PBEsol+DMFT run on LaNi2BiAs (space group P4/nmm), (100) surface, 4.4 Å film finished: calculated band-gap energy = 0.00 eV
HSE06 run on Na2LaYTe2S2 (space group P2/m) finished: calculated band-gap energy = 2.12 eV
HISS+SOC run on Sb2SeTe2 (space group P-1), sheet, 1 layer finished: calculated smallest direct gap = 1.057 eV; vs measured: bulk Sb2SeTe2 (R-3m): band gap 0.34 eV (296 K, optical transmission)
TPSS run on PtS2 (space group Fd-3m) (remark: doubtful: it includes the strain energy of another functional's geometry) finished: formation energy = -0.29 eV per atom; vs measured: PtS2 (P-3m1): formation enthalpy -26.64 kcal/mol (298 K)
r²SCAN+rVV10 run on intermetallic Ti₃WNi₂ (space group P4/mmm, #123), (110) facet, 8.7 Å film finished: density of states within about 0.2 eV of the Fermi energy = 1.237 states/eV per atom
GGA-PBEsol run on TiNb4 (space group C2/m), (100) surface, 13.4 Å film finished: E_surf = 2.61 J/m^2
r²SCAN run on Ta5W5Mo2 (space group C2/m) finished: density of states within about 0.4 eV of the Fermi energy = 0.566 states/eV per atom
GGA-PBEsol run on Ce4Cu4O4TeS3 (space group I4mm) finished: maximum spin magnetic moment on a single atom = 0.877 μ_B, ΔH_mix relative to CeCuOTe (P4/nmm) and CeCuOS (P4/nmm) = 15.23 meV/atom
r²SCAN+D3(BJ)-ATM run on Ga5AlP4Sb2 (space group Pmm2), Si substituting for Sb, 1 in 8 finished: substitution energy = 0.70 eV
HSE06 run on VCr5 (space group Cmmm), neutral Cr vacancy (next to 4 Cr and 4 V), 24-atom cell, V-rich (remark: doubtful: it includes the strain energy of another functional's geometry) finished: formation energy = 3.54 eV
PBEsol+D3(BJ) run on mercury zinc telluride HgZn₃Te₄ (space group Cm, #8), (010) facet, 6.5 Å film finished: ionization potential = 5.22 eV
r²SCAN run on Pt7Cu (space group Fm-3m), Sb substituting for Cu, 1 in 4 finished: unit-cell edge length a = 7.849 Å, mean dopant-site bond length (CN = 12) = 2.825 Å, change in average atomic volume = 1.696 %
HSE06 run on intermetallic Sc₂TiZn₆ (space group P6/mmm, #191), (101̄0) facet, 6.4 Å film finished: total magnetic moment per atom = 0.40 μB/atom
HSE06 run on Sc2In2GaN5 (space group Immm), Cd substituting for Sc, 1 in 6 (remark: doubtful: the moment doesn't fit the electron count, so bands are partly filled on this k-mesh) finished: calculated widest band gap in the vicinity of the Fermi level = 1.508 eV, calculated highest occupied to lowest unoccupied eigenvalue gap = 0.000 eV, total magnetic moment per cell = 0.750 μ_B, maximum spin magnetic moment on a single atom = 0.119 μ_B
MS-PBEl run on intermetallic La₃CoSn (space group Pm3̄m, #221), Ir_Co, 1 in 8 finished: density of states within about 0.4 eV of the Fermi energy = 0.707 states/eV per atom
r²SCAN+rVV10 run on WMoSTe₃ (space group P3m1, #156), P_S (next to 3 Mo), 1 in 6 finished: unit-cell edge length a = 3.450 Å, lattice constant c = 27.52 Å, mean dopant-site bond length (CN = 3) = 2.427 Å, change in average atomic volume = 0.151 %
MACE-MPA-0+D3(BJ) (machine-learned potential) run on lead zinc telluride PbZnTe₂ (space group R3m, #160), 2D sheet, 1 layer finished: formation energy = -0.07 eV per atom
r²SCAN+D3(BJ) run on VPt₂S₃Se₃ (space group Cm, #8) finished: unit-cell edge length a = 12.92 Å, b-axis lattice constant = 3.567 Å, lattice constant c = 7.959 Å, density = 7.224 g cm⁻³, mean distance to the closest neighbouring atom = 2.387 Å, β (conventional cell) = 103.9 °
HISS run on TiS2I2 (space group P-1), sheet, 2 layers finished: calculated smallest direct gap = 2.240 eV
WC run on YbAl2Ge2 (space group P-3m1) finished: calculated band-gap energy = 0.00 eV
LDA run on Y2Ni2Cu3 (space group C2/m) finished: density of states within about 0.2 eV of the Fermi energy = 0.577 states/eV per atom
r²SCAN run on potassium cadmium zinc arsenide KCd₂Zn₂As₃ (space group R3̄m, #166), Se_As (4-fold site), 1 in 12 (remark: doubtful) finished: substitution energy = 0.01 eV
HSE06 run on tungsten cobalt germanide WCoGe (space group P6̄2m, #189), (101̄0) facet, 10.4 Å film (remark: doubtful: the cells may differ in a second way, such as a distortion that only some of them made, so their differences needn't come from the stated change) finished: total magnetic moment per atom = 0.51 μB/atom
r²SCAN run on intermetallic TiNbVIr (space group F4̄3m, #216), (110) facet, 6.5 Å film finished: E_surf = 2.61 J/m^2